DFT results

| compound | space group | case | method | remark | volume [Å³ per atom] | observed |
|---|---|---|---|---|---|---|
| Hf2S3Se | Pm | - | HSE06+D3 | - | 23.5 | - |
| PbSi$_5$C$_2$ | No. 38 | - | DFT (r2SCAN) | - | 16.5 | - |
| MgLiCuSnSe4 | I-4 | - | DFT (r2SCAN) | - | 24.7 | - |
| Zr$_3$Sn | No. 221 | - | hybrid DFT (HSE06) | - | 22.2 | Zr3Sn (Pm-3n): volume 22.31 Å³/atom (diffraction) |
| InGaPSb | No. 25 | - | DFT (PBEsol) | - | 26.8 | - |
| zincblende cadmium sulphide | - | - | DFT (PBEsol) | - | 24.8 | volume 24.81 Å³/atom (diffraction) |
| BaMg | No. 221 | - | DFT (r2SCAN) | - | 41.8 | - |
| RbKCa$_2$Sb$_2$ | No. 99 | - | DFT (r2SCAN) | - | 40.3 | - |
| Li2RaGeSe4 | I-42m | - | PET-MAD-S 1.6 (machine-learned potential) | - | 27.4 | - |
| CdZn5S5Se | P3m1 | - | optB86b-vdW | - | 21.2 | - |
| SnGe$_3$STe$_3$ | No. 6 | - | optB88-vdW | - | 29.7 | - |
| PtNi$_2$Si$_4$ | No. 166 | - | GFN1-xTB (tight binding) | - | 15.3 | - |
| AuZn | I41/amd | - | WC | - | 15.5 | AuZn (Pm-3m): volume 15.48 Å³/atom (diffraction) |
| 3C-SiC | F-43m | +1.5% biaxial strain in the (111) plane | GFN1-xTB (tight binding) | - | 11.5 | unstrained SiC (F-43m): volume 10.35 Å³/atom (diffraction) |
| W2Nb | Cmcm | +2.4% biaxial strain in the (100) plane | HISS+SOC | - | 16.8 | - |
| Cs2Sb2STe3 | P1 | - | DFT (PBEsol) | - | 41.7 | - |
| Li$_2$LaAlO$_4$ | No. 121 | +1.6% biaxial strain in the (110) plane | optB88-vdW | - | 11.7 | - |
| ScGaN$_2$ | No. 31 | - | PET-OMAD-S (machine-learned potential) | - | 12.7 | - |
| LaNi$_2$Ga | No. 166 | - | DFT (r2SCAN) | - | 18.2 | - |
| GeAs4STe6 | P-3m1 | - | DFT (LDA) | - | 25.2 | - |
| TiNbAgAl5 | P4/mmm | - | BEEF-vdW | - | 16.6 | - |
| La$_2$AuZnAg$_2$ | No. 8 | - | DFT (r2SCAN) | - | 24.0 | - |
| Ge$_5$Si | No. 164 | - | GFN1-xTB (tight binding) | - | 23.9 | - |
| LaTeO3F | P-1 | - | PET-OMat-S (machine-learned potential) | - | 20.5 | - |
| rocksaline MgMoN$_2$ | - | -4.5% biaxial strain in the (10-10) plane | AM05 | - | 9.0 | unstrained MgMoN2 (P63/mmc): volume 9.68 Å³/atom (298 K, diffraction) |
| InAl$_3$P$_3$Sb | No. 25 | +1.5% biaxial strain in the (001) plane | r²SCAN-L | - | 24.0 | - |
| half-Heusler MgPdSb | - | - | DFT (r2SCAN) | - | 20.8 | - |
| Hf$_2$ZrGa$_3$Al$_6$ | No. 69 | - | DFT (PBEsol) | - | 17.0 | - |
| CuAl$_2$PSe$_2$ | No. 119 | - | hybrid DFT (HSE06) | - | 21.4 | - |
| Sr$_4$Mn$_4$SnGe$_3$ | No. 107 | - | DFT (r2SCAN) | not the ground state; doubtful | 25.7 | - |
| beta-lutetium pyrosilicate | - | -1.5% biaxial strain in the (100) plane | DFT (r2SCAN) | - | 12.3 | unstrained Lu2Si2O7 (C2/m): volume 12.51 Å³/atom (293 K, diffraction) |
| Cd5STe2Se2 | P1 | - | BEEF-vdW | - | 32.2 | - |